Crystal & Space group & Method & Result & measured \\
\hline
Cs$_{2}$AuCl$_{4}$ & Cmmm & HSEsol & computed E$_{g}$ (direct) 1.46 eV; computed band gap including spin-orbit coupling 1.40 eV; density 4.23 g/cm3; energy relative to competing phases 27 meV per atom & - \\
Sr3Fe2O5Cl2 & I4/mmm & r2SCAN+U+rVV10 & computed E$_{g}$ (direct) 2.67 eV & optical gap = 2.2 eV (from a Tauc plot that assumes a direct gap, at room temperature, by spectroscopic ellipsometry, on a single crystal) \\
CuZn$_{2}$GaTe$_{4}$ & I$\bar{4}$2m & r2SCANh & computed E$_{g}$ (direct) 1.74 eV; density 5.77 g/cm3 & - \\
hibonite (CaAl$_{12}$O$_{19}$) & - & HSE & computed E$_{g}$ (direct) 6.43 eV; density 3.81 g/cm3; energy relative to competing phases 9 meV per atom & density = 3.731 g/cm³ (hexagonal) \\
MgS2O6 & P21/c & HSE & computed E$_{g}$ (direct) 7.42 eV & - \\
LaHfTaO$_{6}$ & Cm & HSE & computed E$_{g}$ (direct) 5.18 eV; density 8.57 g/cm3; energy relative to competing phases 145 meV per atom & - \\
BiTeI & P3m1 & HSE & computed E$_{g}$ (direct) 1.73 eV & BiTeI (P-3m1): band gap = 0.38 eV \\
Na$_{2}$BeO$_{2}$ & Ibam & HSE & computed E$_{g}$ (direct) 5.66 eV; density 2.84 g/cm3; energy relative to competing phases 8 meV per atom & - \\